* C6N6O3 [P21]: HSE06+D3(BJ) computed smallest direct gap 3.800 eV
* zircon-type ScVO4: DFT-HSE06 lattice constant a 6.789 Å, lattice constant c 6.110 Å, density 3.771 g/cm³, mean distance to the nearest neighbour 1.768 Å, shortest distance from V to its first shell of neighbours 1.694 Å, longest distance from V to its first shell of neighbours 1.694 Å [expt.: a = 6.8, c = 6.153 Å (powder X-ray diffraction), density 3600 kg/m³]
* Nb10Ge7 (niobium germanide) [P-31m]: DFT-PBEsol bulk modulus 190 GPa
* Sc8AsP3S4 [R-3m]: vdW-DF-cx density of states within about 0.4 eV of the Fermi level 0.382 states/eV per atom
* Ta2Nb2C5 (tantalum niobium carbide) [Cm], +1.2% biaxial strain parallel to (001): DFT-PBEsol volume 12.0 Å³ per atom
* Ag3Sn4 intermetallic [R-3m]: r²SCAN-L (remark: doubtful: the k-mesh, or the interpolation on it, may be too coarse) density of states within about 0.2 eV of the Fermi level 0.434 states/eV per atom
* Gd2CN2O2 [P-3m1], -1.6% biaxial strain parallel to (0001): DFT-PBEsol net moment 2.00 μB per atom
* NbMo3SSe7 [Pm]: rev-vdW-DF2 density of states within about 0.4 eV of the Fermi level 0.380 states/eV per atom
* CdPbCl6 [R-3]: SevenNet-0+D3(BJ) (machine-learned potential) volume 25.9 Å³ per atom
* Mg2Cd3SSe4 [Imm2]: DFT-PBEsol (remark: without LO-TO splitting) top optical phonon 303 cm⁻¹
* Cu2CrGaO4 [P-3m1], spins parallel: DFT-PBEsol largest spin moment on one atom 2.814 μB
* Cu3Au-type VPt3: SOGGA energy of formation -0.45 eV per atom [expt.: VPt3 (I4/mmm): formation enthalpy -110 kJ/mol (direct synthesis calorimetry at 1473 K)]
* Na3BrI2 [Cm], ordered, space group Imm2: DFT-PBEsol volume 40.4 Å³ per atom
* CeScSi (cerium scandium silicide) [I4/mmm]: MACE-MPA-0 (machine-learned potential) energy of formation -0.54 eV per atom
* Ca2MgHgAs4 (calcium magnesium mercury arsenide) [I-4m2]: AM05 density of states within about 0.2 eV of the Fermi level 0.171 states/eV per atom
* SrAgO2 (strontium silver oxide) [Cmmm]: DFT-r2SCAN lattice constant a 7.225 Å, lattice constant b 9.988 Å, lattice constant c 3.392 Å, density 6.172 g/cm³, mean distance to the nearest neighbour 2.211 Å
* CuCr5Se8 [F-43m], +1.2% biaxial strain in the (001) plane: DFT-r2SCAN net moment 1.07 μB per atom
* C2H9N4Te4P [Cc]: HISS (remark: doubtful) mean electron mass 1.06 electron masses
* Zr4PSe5 [C2/m], +2.4% biaxial strain parallel to (001): BEEF-vdW density of states within about 0.2 eV of the Fermi level 0.399 states/eV per atom
* Au3Cu4Si [P4/mmm]: PET-OMat-S (machine-learned potential) energy of formation -0.01 eV per atom
* PbSnZnSe3 (lead tin zinc selenide) [I4mm]: DFT-PBEsol volume 25.0 Å³ per atom
* Ga6AlPSb6 [Imm2], -3% biaxial strain parallel to (001): mTASK computed smallest direct gap 1.180 eV
* Ti8Fe6IrPt intermetallic [I4/mmm], (110) in-plane biaxial strain of -3%, no out-of-plane cell relaxation: HSE12s computed band gap 0.00 eV
* Ag8Cd intermetallic [I4/mmm]: r²SCAN+rVV10 volume 17.2 Å³ per atom